Calculated properties

monoclinic C10H2I2O2S2 (space group C2/c, monoclinic) by r²SCAN+D3(BJ) → cell volume per atom 16 Å³ per atom
La4SeS3O4 (space group Cm), at 2 GPa by r2SCAN → cell volume per atom 19 Å³ per atom
triclinic C23H6F10O2S2 (space group P-1, triclinic), 1 GPa by PET-MAD-S 1.6+D3(BJ) (machine-learned potential) → cell volume per atom 11 Å³ per atom; vs observed: C23H6F10O2S2 (P-1) at ambient pressure: volume = 12.06 Å³/atom (293 K, diffraction)
monoclinic Hg1 N2 (space group C2/m, monoclinic), 2 GPa by PET-OMAD-S+D3(BJ) (machine-learned potential) → cell volume per atom 17 Å³ per atom